First-principles data

Task: estimate the r²SCAN+rVV10 result for CoNi2CuSn4 (P3m1).
Answer: volume per atom 17.1 Å3/atom

Q: What does DFT-PBEsol give for BaPb2Te3 (P-3m1) (+1% (0001) biaxial strain)?
A: The electron band mass is 0.17 m₀.

Task: estimate the DD-r²SCANH result for CH8N4O4S (P-1) (under 2 GPa).
Answer: calculated E_gap 9.33 eV

Task: estimate the rVV10 result for C14H12O8S4 (P-1) (-1% (001) biaxial strain).
Answer: volume per atom 10.9 Å3/atom
As measured, unstrained C14H12O8S4 (P-1) has a volume of 11.43 Å³/atom (100 K, diffraction).

Task: estimate the DFT (LDA) result for Cu3In2Sn (Amm2) (remark: doubtful: it includes the strain energy of another functional's geometry).
Answer: formation energy 0.15 eV/atom

Task: estimate the DFT-PBEsol result for rock-salt YAs (Fm-3m) (on the lattice of NpAs).
Answer: calculated E_gap 0.00 eV

Q: What does DFT-HSE06 give for BaSiTe3 (C2/m)?
A: The Te-site bond distance averaged over the first neighbor shell is 2.504 Å.

Task: estimate the DFT-r2SCAN result for SnHg3STe3 (P3m1).
Answer: N(E) within ~0.2 eV of EF 0.072 states/eV per atom

Task: estimate the rVV10 result for W2N3I3 (Pm) (on the lattice of U2N3I3).
Answer: ⟨dNN⟩ 2.188 Å and W-site bond distance averaged over the first neighbor shell 2.143 Å

Task: estimate the HSE06+D3 result for C10H10O2S2 (C2/c).
Answer: shortest O–neighbor distance in the first coordination shell 1.353 Å and longest O bond length in the first coordination shell 1.420 Å

Task: estimate the DFT-r2SCAN result for Cs2YScSe4 (P-3m1).
Answer: K0 40 GPa

Task: estimate the SCAN+rVV10 result for TiGe (Cmmm) (in the TiSi lattice).
Answer: N(E) within ~0.2 eV of EF 0.477 states/eV per atom

Task: estimate the DFT-r2SCAN result for Co2Ni9As (P4/mmm).
Answer: N(E) within ~0.4 eV of EF 0.963 states/eV per atom, spin polarisation of the electronic states near the Fermi level -65.81 % and largest single-site spin moment (m_max) 2.050 μ_B

Task: estimate the MS0 result for NiFe3O6 (Cmmm) (-4.5% uniaxial deformation along [001]).
Answer: magnetic moment per atom 0.54 μ_B/atom

Q: What does RPA@r²SCAN give for NbRh2 (I4/mmm)?
A: The formation energy is -0.29 eV/atom.

Q: What does PET-OMat-S (machine-learned potential) give for LaCu4Sn2 (I4/mcm) (in the SrCu4Sn2 lattice)?
A: The elastic stiffness c44 is 30.44 GPa, the Poisson's ratio (Hill) is 0.308, the longitudinal sound speed in the polycrystalline material is 4.007 km s⁻¹, the transverse elastic wave velocity in the polycrystal is 2.111 km s⁻¹ and the Debye temperature ΘD from the average sound velocity is 263.9 K.

Task: estimate the DFT-r2SCAN result for Sc5Pt4Li (P4/mmm) ((001) plane strained biaxially by -2.4%, remaining dimensions unchanged).
Answer: calculated E_gap 0.00 eV

Q: What does HSE06+D3 give for C7H16F3NO3S (P-1)?
A: The a-axis length is 7.682 Å, the lattice parameter b is 8.615 Å, the c-axis length is 8.814 Å, the mass per unit volume is 1.433 g/cm^3, the ⟨dNN⟩ is 1.161 Å and the shortest S–neighbor distance in the first coordination shell is 1.429 Å.
Experimentally, it has a = 7.907, b = 8.817, c = 8.921 Å (single crystal, 173 K, single-crystal X-ray diffraction, on the paper's own axes).

Task: estimate the DFT-HSE06 result for La2InO2 (I4/mmm).
Answer: volume per atom 24.7 Å3/atom

Task: estimate the DFT-HSE06 result for Sr3HgSb2O9 (P-3m1).
Answer: volume per atom 14.1 Å3/atom

Q: What does DFT-PBEsol give for FeCoPd4Ni5 (Cm) (+1.5% (001) biaxial strain)?
A: The volume per atom is 12.3 Å3/atom.

Q: What does PET-MAD-S 1.6+D3(BJ) (machine-learned potential) give for C6H9FO4 (P212121) (under 2 GPa)?
A: The softest optical mode frequency at q = 0 (negative if unstable) is 55.06 1/cm.

Q: What does PET-MAD-S 1.6 (machine-learned potential) give for GaSc2N3 (Cmcm) (Cmcm atomic arrangement with 44% mixed pairs)?
A: The energy relative to the Amm2 ordering is -18.00 meV atom⁻¹.

Task: estimate the DFT-r2SCAN result for Ni7AlGe2 (I4/mmm) ((001) plane strained biaxially by +1.5%, remaining dimensions unchanged).
Answer: N(E) within ~0.2 eV of EF 0.433 states/eV per atom, E_strain 6.071 meV atom⁻¹ and mean in-plane stress σ∥ (positive = tensile) 5.210 GPa

Task: estimate the DFT-r2SCAN result for Au5In (P2/m).
Answer: shortest interatomic distance involving Au 2.877 Å

Q: What does SevenNet-l3i5 (machine-learned potential) give for CaAgO2 (P4/mmm)?
A: The formation energy is -1.51 eV/atom.

Task: estimate the DFT-r2SCAN result for NiSeS (P213).
Answer: volume per atom 16.0 Å3/atom

Q: What does PET-MAD-S 1.6+D3(BJ) (machine-learned potential) give for RbNaSc2S4 (P-6m2)?
A: The volume per atom is 21.9 Å3/atom.

Q: What does GFN1-xTB (tight binding) give for NbPt8 (I4/mmm)?
A: The volume per atom is 16.9 Å3/atom.

Q: What does DFT-r2SCAN give for Li2ZnSn (F-43m)?
A: The formation energy is -0.35 eV/atom.

Q: What does DFT-r2SCAN give for Ru2RhAgAl6 (Amm2)?
A: The N(E) within ~0.2 eV of EF is 0.294 states/eV per atom.

Q: What does MACE-MPA-0 (machine-learned potential) give for W4Pd (Fmmm)?
A: The softest optical mode frequency at q = 0 (negative if unstable) is -43.57 1/cm.